According to r2SCAN+D3(BJ), N_O (3-fold site) in orthorhombic copper germanate (sublattice concentration 1/18) (remark: not the ground state) has a largest spin moment on one atom of 0.765 μB.

According to HSE06+D3, the vanadium cadmium bromide V2CdBr6 in C2/m, no. 12 (remark: not the ground state) has a largest spin moment on one atom of 2.688 μB.

At the DFT (LDA) level, KCrSeTe in R3m, no. 160 shows a largest spin moment on one atom of 3.502 μB.

At the DFT (LDA) level, UPd2S4 in C2/c shows a largest spin moment on one atom of 1.606 μB.

At the DFT-PBEsol level, BaRhSbO6 in P312 shows a largest spin moment on one atom of 0.914 μB.

According to HSE03, Ce2SeF4 in R-3m, no. 166 has a largest spin moment on one atom of 0.921 μB.

At the DFT-HSE06 level, the (100) surface plane of RuNi8 intermetallic in I4/mmm, no. 139 (11.2 Å thick film) shows a largest spin moment on one atom of 1.751 μB.

According to WC, the (100) surface of Ba2CrO3F in P4/nmm (9.8 Å film) has a largest spin moment on one atom of 2.799 μB.

At the DFT-PBEsol level, the (10-10) surface plane of manganese platinum fluoride MnPtF6 in R-3, no. 148 (6.0 Å thick film) (remark: not the ground state) shows a largest spin moment on one atom of 3.782 μB.

According to DFT-r2SCAN, a (100) film of BaYb2NiO5 (about 7 Å thick) (remark: 4f moments left out) has a largest spin moment on one atom of 1.631 μB.

At the mBJ level, substitutional silver on the beryllium site in BeHgS2 in I-42d (site fraction 1/8) shows a largest spin moment on one atom of 0.195 μB.

At the DFT-PBEsol level, the (110) surface of TiRuFeGe in F-43m (6.2 Å film) shows a largest spin moment on one atom of 1.093 μB.

At the DFT-HSE06 level, the (001) surface plane of yttrium titanium fluoride YTiF6 in Fm-3m, no. 225 (8.2 Å thick film) shows a largest spin moment on one atom of 0.725 μB.

At the DFT-PBEsol level, elpasolite Rb2NaCrF6 shows a largest spin moment on one atom of 2.496 μB.

At the DFT-r2SCAN level, a sheet of TiMn2S6 shows a largest spin moment on one atom of 3.082 μB.

According to MS-PBEl, the lithium manganese bromide Li2MnBr4 in Cmmm, no. 65 has a largest spin moment on one atom of 4.526 μB.

According to DFT-HSE06, Cr substituting for Ti (3-fold site) in TiO in P-62m (1 in 18) (remark: doubtful: differences from other cells or methods may come from unequal k-meshes, smearings or other settings) has a largest spin moment on one atom of 2.867 μB.

At the MVS level, the (11-20) surface plane of indium chromium oxide InCrO2 in R-3m, no. 166 (9.0 Å thick film) shows a largest spin moment on one atom of 2.942 μB.

At the DFT-HSE06 level, sodium nickelate in P21/c, no. 14 shows a largest spin moment on one atom of 0.894 μB. In the lab, NaNiO2 (monoclinic Jahn-Teller distorted layered structure, C2/m) shows an ordered moment of 1 μB (powder, for Ni, neutron diffraction).

At the DFT-PBEsol level, a neutral Ce vacancy in Sr2CeIrO6 in P21/c (40-atom cell) (remark: doubtful: differences from other cells or methods may come from unequal k-meshes, smearings or other settings) shows a largest spin moment on one atom of 0.714 μB.

According to DFT-r2SCAN, the osmium thallium chloride OsTlCl6 in R-3m, no. 166 has a largest spin moment on one atom of 1.753 μB.

According to DFT-HSE06, the (010) surface plane of iron niobium oxide Fe2Nb2O7 in C2/m, no. 12 (8.1 Å thick film) has a largest spin moment on one atom of 3.515 μB.

According to HSEsol, the (100) surface plane of strontium manganese palladium arsenide SrMnPdAs2 in I-4m2, no. 119 (4.2 Å thick film) has a largest spin moment on one atom of 3.997 μB.

At the AM05 level, the (110) surface plane of HfCrRuAl intermetallic in F-43m, no. 216 (15.4 Å thick film) shows a largest spin moment on one atom of 3.116 μB.

According to r2SCAN+rVV10, MnC6N6H8O2 in C2/m, no. 12 has a largest spin moment on one atom of 4.377 μB.

According to DFT-r2SCAN, Ti_Y in yttrium molybdenum oxide Y6MoO12 in R-3, no. 148 (sublattice concentration 1/12) (remark: doubtful: differences from other cells or methods may come from unequal k-meshes, smearings or other settings) has a largest spin moment on one atom of 0.570 μB.

At the DFT-HSE06 level, iron carbide in R-3c, no. 167 shows a largest spin moment on one atom of 2.553 μB.

According to TASK, the (11-20) surface plane of rubidium sodium manganese hydride Rb2NaMnH6 in P-3m1, no. 164 (11.9 Å thick film) has a largest spin moment on one atom of 3.800 μB.

At the DFT-HSE06 level, the gadolinium tin oxide Gd3SnO in C222, no. 21 shows a largest spin moment on one atom of 7.139 μB.

At the DFT-PBEsol level, Tl2ReCl2Br4(001) surface in C2/m, no. 12 (17.7 Å thick film) (remark: not the ground state) shows a largest spin moment on one atom of 1.858 μB.

According to HSE06+D3(BJ), Hf3V2Se9Te in P3m1, no. 156 has a largest spin moment on one atom of 1.838 μB.

At the AM05 level, VH4O2Cl2 in C2/m, no. 12 (remark: not the ground state) shows a largest spin moment on one atom of 2.707 μB.